Simulation summary

orthorhombic CoVO₄ (Cmmm, #65), +2% biaxial strain parallel to (100), zero out-of-plane strain by r2SCAN -> electronic DOS in a window of about ±0.2 eV centered on the Fermi energy 0.371 states/eV per atom, total energy per atom referenced to zero strain 14.07 meV per atom, ⟨σ∥⟩ (tension positive) 12.21 GPa
hexagonal GaAl₂C (P6₃/mmc, #194) by AM05 -> electronic DOS in a window of about ±0.2 eV centered on the Fermi energy 0.227 states/eV per atom
Pt3Se4Te2 (Cm), at 6 GPa by r2SCAN+rVV10 -> electronic DOS in a window of about ±0.2 eV centered on the Fermi energy 0.298 states/eV per atom
cubic NbCo₂Si (Fm3̄m, #225) by PBEsol+SOC -> electronic DOS in a window of about ±0.2 eV centered on the Fermi energy 1.145 states/eV per atom, maximum site-projected spin moment 0.806 μB, largest absolute orbital contribution to an atom's magnetic moment 0.041 μB
orthorhombic IrGe (Pnma, #62), external pressure of 9 GPa by LDA -> electronic DOS in a window of about ±0.2 eV centered on the Fermi energy 0.515 states/eV per atom
tetragonal FeIr₃ (I4/mmm, #139) by HSE06 -> electronic DOS in a window of about ±0.2 eV centered on the Fermi energy 0.441 states/eV per atom, degree of spin polarisation around EF 0.66 %, maximum site-projected spin moment 3.578 μB
1T-PdSe2 (P-3m1), +2.4% uniaxial strain along [0001] by revTPSS -> electronic DOS in a window of about ±0.2 eV centered on the Fermi energy 0.401 states/eV per atom, avg. Fermi velocity vF 5.259 10⁵ m/s, total energy per atom referenced to zero strain 1.159 meV per atom, uniaxial stress (tension positive) 0.898 GPa
cubic Mg₂CdH₆ (Fm3̄m, #225), lattice parameters set to Mg₂FeH₆ values by LDA (VWN) -> electronic DOS in a window of about ±0.2 eV centered on the Fermi energy 0.127 states/eV per atom
tetragonal Sb₂InSn (P4/mmm, #123) by PBEsol (remark: doubtful: the k-mesh, or the interpolation on it, may be too coarse) -> electronic DOS in a window of about ±0.2 eV centered on the Fermi energy 0.533 states/eV per atom, avg. Fermi velocity vF 8.273 10⁵ m/s
tetragonal La₂CuAu₃Sn₄ (P4̄m2, #115), biaxial ε∥ = +0.8%, (110) plane by PBEsol -> electronic DOS in a window of about ±0.2 eV centered on the Fermi energy 0.403 states/eV per atom, total energy per atom referenced to zero strain 1.121 meV per atom, ⟨σ∥⟩ (tension positive) 1.050 GPa
LaVO3 (Imma), on the lattice of LaCrO3 by r2SCAN -> electronic DOS in a window of about ±0.2 eV centered on the Fermi energy 0.159 states/eV per atom, maximum site-projected spin moment 1.465 μB; vs measured: unstrained LaVO3 (distorted perovskite, Pnma): ordered moment = 1.3 μB (for V, neutron scattering)
AuAsSe (P21/m), at 4.5 GPa by optB88-vdW (remark: doubtful) -> electronic DOS in a window of about ±0.2 eV centered on the Fermi energy 0.370 states/eV per atom